{"formula": "tetragonal Ge₂Si₃", "sg": "I-4m2", "case": "neutral Ge self-interstitial, simulation box of 50 atoms", "xc": "PBEsol", "calculated maximum gap around the Fermi energy [eV]": 0.285, "calculated highest occupied to lowest unoccupied eigenvalue gap [eV]": 0.000}
{"formula": "scheelite-type strontium molybdate", "case": "Ti on the Sr site, substituted fraction x = 1/8", "xc": "HSE06", "calculated maximum gap around the Fermi energy [eV]": 3.367, "calculated highest occupied to lowest unoccupied eigenvalue gap [eV]": 1.634, "total spin magnetic moment of the cell [μ_B]": 2, "largest on-site spin moment [μ_B]": 1.511}
{"formula": "beta-gallium(II) sulfide", "sg": "P6₃/mmc", "case": "Si on the S site, substituted fraction x = 1/16", "xc": "HSE06+D3(BJ)", "remark": "doubtful", "calculated maximum gap around the Fermi energy [eV]": 0.872, "measured": "undoped GaS (beta polytype, hexagonal, P63/mmc): band gap 2.53 eV (300 K, photomodulated reflectance)"}
{"formula": "InHS", "sg": "P-1", "xc": "HSE06+D3(BJ)", "calculated maximum gap around the Fermi energy [eV]": 2.230, "calculated highest occupied to lowest unoccupied eigenvalue gap [eV]": 2.230}
{"formula": "BaH2O7Cl2", "sg": "C2/c", "case": "P substituting for O (site 4 of 4), 1 in 14", "xc": "LAK", "remark": "doubtful", "calculated maximum gap around the Fermi energy [eV]": 1.569}
{"formula": "trigonal Sc₅AlN₆", "sg": "P-3m1", "case": "neutral N vacancy (site 3 of 3), simulation box of 48 atoms", "xc": "HSE06", "remark": "doubtful", "calculated maximum gap around the Fermi energy [eV]": 0.571}
{"formula": "Sc2GaAl3N6", "sg": "P3m1", "xc": "optB86b-vdW", "calculated maximum gap around the Fermi energy [eV]": 1.065, "calculated highest occupied to lowest unoccupied eigenvalue gap [eV]": 1.065}
{"formula": "Cd5Hg2ZnS8", "sg": "P1", "case": "neutral Hg-on-Cd antisite (site 3 of 5), 32-atom cell", "xc": "r2SCAN+rVV10", "calculated maximum gap around the Fermi energy [eV]": 1.005, "calculated highest occupied to lowest unoccupied eigenvalue gap [eV]": 1.005}
{"formula": "Sr4BiTe2Br", "sg": "I4/mmm", "case": "neutral Br-on-Te antisite, 32-atom cell", "xc": "r2SCAN-L", "calculated maximum gap around the Fermi energy [eV]": 1.272, "calculated highest occupied to lowest unoccupied eigenvalue gap [eV]": 0.000}
{"formula": "SrSe2", "sg": "C2/c", "xc": "HSE06", "calculated maximum gap around the Fermi energy [eV]": 1.502, "calculated highest occupied to lowest unoccupied eigenvalue gap [eV]": 1.502}
{"formula": "monoclinic InAl₇P₈", "sg": "Cm", "case": "Ge on the P site (site 4 of 8), substituted fraction x = 1/24", "xc": "HSE06", "calculated maximum gap around the Fermi energy [eV]": 1.479, "calculated highest occupied to lowest unoccupied eigenvalue gap [eV]": 0.000}
{"formula": "monoclinic Ba₂VO₄", "sg": "P2₁/c", "case": "P on the O site (site 3 of 4), substituted fraction x = 1/16", "xc": "r2SCAN+rVV10", "calculated maximum gap around the Fermi energy [eV]": 1.855, "calculated highest occupied to lowest unoccupied eigenvalue gap [eV]": 0.322}
{"formula": "SrLuCuSe3", "sg": "Cmcm", "case": "Cd substituting for Cu, 1 in 6", "xc": "PBEsol", "calculated maximum gap around the Fermi energy [eV]": 1.015, "calculated highest occupied to lowest unoccupied eigenvalue gap [eV]": 0.000}
{"formula": "rhombohedral In₃AlO₆", "sg": "R-3", "case": "Zn on the Al site (site 1 of 2), substituted fraction x = 1/4", "xc": "r2SCAN", "calculated maximum gap around the Fermi energy [eV]": 1.956, "calculated highest occupied to lowest unoccupied eigenvalue gap [eV]": 0.000}
{"formula": "Na₂HfI₆", "case": "neutral Na vacancy in a sheet, simulation box of 36 atoms", "xc": "r2SCAN", "calculated maximum gap around the Fermi energy [eV]": 2.694, "calculated highest occupied to lowest unoccupied eigenvalue gap [eV]": 0.000}
{"formula": "AuSbTe", "sg": "C2/c", "case": "S substituting for Te, 1 in 12", "xc": "r2SCAN", "calculated maximum gap around the Fermi energy [eV]": 0.603, "calculated highest occupied to lowest unoccupied eigenvalue gap [eV]": 0.603}
{"formula": "tetragonal MgSeO₄ (magnesium selenate)", "sg": "I-4", "case": "S on the Se site, substituted fraction x = 1/8", "xc": "evGW0@PBEsol", "calculated maximum gap around the Fermi energy [eV]": 8.463, "calculated highest occupied to lowest unoccupied eigenvalue gap [eV]": 8.463}
{"formula": "KCu2NbSe4", "sg": "Pm", "case": "Cd substituting for Cu (site 2 of 2), 1 in 8", "xc": "PBEsol", "calculated maximum gap around the Fermi energy [eV]": 1.161, "calculated highest occupied to lowest unoccupied eigenvalue gap [eV]": 0.000}
{"formula": "In4Al3P3As4", "sg": "P1", "case": "neutral As-on-In antisite (site 2 of 4), 42-atom cell", "xc": "HISS", "calculated maximum gap around the Fermi energy [eV]": 1.049, "calculated highest occupied to lowest unoccupied eigenvalue gap [eV]": 1.049}
{"formula": "LaO2", "sg": "C2/m", "case": "Se substituting for O (5-fold site), 1 in 36", "xc": "HSE06", "calculated maximum gap around the Fermi energy [eV]": 4.287, "calculated highest occupied to lowest unoccupied eigenvalue gap [eV]": 4.287}
{"formula": "orthorhombic Na₂Ga₂GeSe₆", "sg": "Fdd2", "case": "neutral Se antisite on the Ge site, simulation box of 44 atoms", "xc": "N12", "calculated maximum gap around the Fermi energy [eV]": 1.505, "calculated highest occupied to lowest unoccupied eigenvalue gap [eV]": 1.505}
{"formula": "rhombohedral LiYPo₂", "sg": "R-3m", "xc": "AM05", "calculated maximum gap around the Fermi energy [eV]": 0.618, "calculated highest occupied to lowest unoccupied eigenvalue gap [eV]": 0.618}
{"formula": "monoclinic In₅Ga₃Se₈", "sg": "Pm", "xc": "HISS", "calculated maximum gap around the Fermi energy [eV]": 1.537, "calculated highest occupied to lowest unoccupied eigenvalue gap [eV]": 1.537}
{"formula": "orthorhombic CuSiO₃ (copper metasilicate)", "sg": "Pmma", "case": "Cr on the Si site, substituted fraction x = 1/8", "xc": "HSE06", "remark": "not the ground state", "calculated maximum gap around the Fermi energy [eV]": 2.798, "calculated highest occupied to lowest unoccupied eigenvalue gap [eV]": 2.798, "total spin magnetic moment of the cell [μ_B]": 10, "largest on-site spin moment [μ_B]": 1.684, "measured": "undoped CuSiO3 (dehydrated dioptase, R-3): band gap 3.52 eV (powder, 300 K, UV-VIS reflectance)"}